Calculated properties

FeB-type ZrGe was studied in revTPSS, where its density of states within about 0.2 eV of the Fermi level equals 0.222 states/eV per atom. SnSi4C2Ge3 [Cm] was studied in revPBE, where its density of states within about 0.2 eV of the Fermi level equals 0.115 states/eV per atom. Within TPSS, cubic Laves phase HfMo2 is found to have a density of states within about 0.2 eV of the Fermi level of 0.524 states/eV per atom. Within GGA-PBE, an ultrathin sheet of NiO (-1.6% uniaxial strain in its plane, at right angles to a shortest lattice vector) is found to have a density of states within about 0.2 eV of the Fermi level of 0.656 states/eV per atom, a spin polarisation near the Fermi level of -44.24 %, a largest spin moment on one atom of 0.933 μB, an energy relative to the unstrained cell of 2.945 meV/atom and a uniaxial stress, positive in tension of -1.435 N/m. Li4AgInSn2 [R-3m] was studied in DFT-LDA, where its density of states within about 0.2 eV of the Fermi level equals 0.329 states/eV per atom. Within r2SCAN meta-GGA, Li2NiIn [F-43m] is found to have a density of states within about 0.2 eV of the Fermi level of 0.439 states/eV per atom and a mean Fermi velocity of 7.182 10⁵ m/s. Within SCAN, ordered Hf0.75Ti0.25N [Pmm2] (remark: doubtful) is found to have a density of states within about 0.2 eV of the Fermi level of 0.276 states/eV per atom. WC-type HfN was studied in GGA-PBEsol, where its density of states within about 0.2 eV of the Fermi level equals 0.789 states/eV per atom and its mean Fermi velocity equals 3.367 10⁵ m/s. Within GGA-PBE, Sn2PbSi5 [Pm] (on the lattice of Sn2GeSi5) (remark: doubtful) is found to have a density of states within about 0.2 eV of the Fermi level of 0.038 states/eV per atom. Fe2Co3Pt [Cmmm] was studied in GGA-PBE, where its density of states within about 0.2 eV of the Fermi level equals 0.821 states/eV per atom, its spin polarisation near the Fermi level equals -65.23 % and its largest spin moment on one atom equals 2.756 μB. Within GGA-PBEsol, cubic SrRuO3 (at 5 GPa) is found to have a density of states within about 0.2 eV of the Fermi level of 0.644 states/eV per atom, a spin polarisation near the Fermi level of 8.94 % and a largest spin moment on one atom of 0.617 μB. When SrRuO3 (Pnma) at ambient pressure is measured, the ordered moment is 1.4 μB (for Ru, neutron powder diffraction). Within GGA-PBE, HfPtSi2 [Pmn2_1] (-1.2% biaxial strain in the (001) plane) is found to have a density of states within about 0.2 eV of the Fermi level of 0.299 states/eV per atom, an energy relative to the unstrained cell of 3.705 meV/atom and a mean in-plane stress, positive in tension of -3.142 GPa. Within WC, CuGaCd [Pmmm] (-1.5% biaxial strain in the (001) plane) is found to have a density of states within about 0.2 eV of the Fermi level of 0.297 states/eV per atom and a mean Fermi velocity of 10.89 10⁵ m/s. Pt2Ni2GeSi3 [Pm] (+2% uniaxial strain along [100], other dimensions held) was studied in GGA-PBE, where its density of states within about 0.2 eV of the Fermi level equals 0.279 states/eV per atom, its energy relative to the unstrained cell equals 4.418 meV/atom and its uniaxial stress, positive in tension equals 4.852 GPa. Within GGA-PBE, TiFeO3 [Cmcm] is found to have a density of states within about 0.2 eV of the Fermi level of 0.382 states/eV per atom, a spin polarisation near the Fermi level of -99.79 % and a largest spin moment on one atom of 3.606 μB. In the lab, TiFeO3 (ilmenite, R-3) shows an ordered moment of 4 μB (for Fe). Within rev-vdW-DF2, CrTaTe4 [P2/m] is found to have a density of states within about 0.2 eV of the Fermi level of 0.408 states/eV per atom, a spin polarisation near the Fermi level of -5.91 % and a largest spin moment on one atom of 2.667 μB. Within GGA-PBEsol, TiZrN2 [P-6m2] (on the lattice of HfZrN2) is found to have a density of states within about 0.2 eV of the Fermi level of 0.687 states/eV per atom, a mean Fermi velocity of 2.622 10⁵ m/s, a spin polarisation near the Fermi level of 23.66 % and a largest spin moment on one atom of 0.327 μB. ordered Hf0.6Zr0.4N [C2/m] (-3% uniaxial strain along [100]) was studied in AM05, where its density of states within about 0.2 eV of the Fermi level equals 0.307 states/eV per atom. Within GGA-PBEsol, a sheet of ZrTiSe2Te2 (remark: doubtful) is found to have a density of states within about 0.2 eV of the Fermi level of 0.293 states/eV per atom. Within GGA-PBE, ordered NiGe0.25Si0.75 [R3] is found to have a density of states within about 0.2 eV of the Fermi level of 0.337 states/eV per atom. Li4Mg2PbSn [R-3m] (-3% uniaxial strain along [0001]) was studied in GGA-PBE, where its density of states within about 0.2 eV of the Fermi level equals 0.223 states/eV per atom, its energy relative to the unstrained cell equals 5.782 meV/atom and its uniaxial stress, positive in tension equals -3.133 GPa. Si4C3Ge [Cm] (+2% uniaxial strain along [001]) was studied in revPBE, where its density of states within about 0.2 eV of the Fermi level equals 0.117 states/eV per atom. Within GGA-PBE, fluorite-type CuAl2 [Fm-3m] is found to have a density of states within about 0.2 eV of the Fermi level of 0.284 states/eV per atom and a mean Fermi velocity of 11.36 10⁵ m/s. Janus PtSSe (+2.4% biaxial strain in the (0001) plane) was studied in DFT-LDA (remark: doubtful), where its density of states within about 0.2 eV of the Fermi level equals 0.185 states/eV per atom.